Compound, Symmetry, System, Functional, Cell volume per atom [A^3/atom], measured
B2NAs, "P-6m2, No. 187", -, r2SCAN+rVV10, 14, -
cubic WO3, -, -1.6% [001] uniaxial strain, DFT (LDA), 13, unstrained WO3 (P21/c): volume = 13.22 Å³/atom (diffraction)